First-principles data

With PET-MAD-S 1.6 (machine-learned potential), we obtain for ScInAlN3 (P3m1) a bulk modulus of 217 GPa.

With DFT (PBEsol), we obtain for the (010) surface of δ-CsPbI3 (Pnma) (7.1 Å film) an ionization energy of 5.9 eV. Experiment gives CsPbI3 (orthorhombic perovskite, Pnma) an ionisation energy of 6.25 eV (film, UPS with fitted band onset).